DFT results

compound; space group; theory; result; experiment
Na2HgSnTe4; I-42m; hybrid DFT (HSE06); formation energy -0.5 eV per atom; -
BaCaSn; P-62m, hexagonal; DFT (PBE); magnetic moment 0.0 μB per atom; -
Rh2CoSb; I4/mmm, tetragonal; DFT (PBE); magnetic moment 0.5 μB per atom; saturation moment per atom = 0.65 μB (tetragonal D0_22 Heusler, single crystal, 2 K, magnetometry)
CuPN2; R-3m, rhombohedral; DFT (r2SCAN); formation energy -0.1 eV per atom; -